First-principles data

formula	symmetry	theory	remark	total magnetic moment per atom [μB/atom]	measured
SmZrPt6	P4/mmm	r²SCAN	4f moments left out	0.00	-
Pt6AlSn	P4/mmm	r²SCAN	-	0.00	-
PrPd2Si2	I4/mmm	r²SCAN	4f moments left out	0.00	-
Fe3Pt4Cu	P4/mmm	r²SCAN	-	1.42	-
C15 ScFe2	-	r²SCAN	-	1.11	ScFe2 (P63/mmc): net moment = 0.967 μB/atom (at 4.2 K, by magnetometry)
calcite-type FeBO3	R-3c	r²SCAN	-	0.00	-
Ni16GeP5	P-1	r²SCAN	-	0.00	-
Ba7ZnW8O32	P1	r²SCAN	-	0.00	-
ZrPd	Cmcm	r²SCAN	-	0.00	-
CuZnSb	F-43m	r²SCAN	-	0.00	-
LaZn5	P6/mmm	r2SCAN+rVV10	-	0.00	-
RaY2O2	I4/mmm	r2SCAN+rVV10	-	0.00	-
RbSn3As3	Pnma	HSEsol	-	0.00	-
CeAgP4O12	P2_1/c	r2SCAN+U	the magnetic order is undecided	0.06	-
Y24Cu7RuO48	P1	r2SCAN+U	the magnetic order is undecided	0.06	-
La4Cu3Sb8	I-42m	r²SCAN	-	0.00	-